DFT results

Crystal & Space group & Case & Theory & Mean atomic volume [Å^3/atom] & expt. \\
\hline
TaMoN & P4/nmm & -1% uniaxial strain along [001] & r2SCAN & 12.3 & unstrained TaMoN (P4/nmm): volume 12.34 Å³/atom (diffraction) \\
MgO16P4Sn2Zn & C2/m & - & MACE-MPA-0 (machine-learned potential) & 12.2 & - \\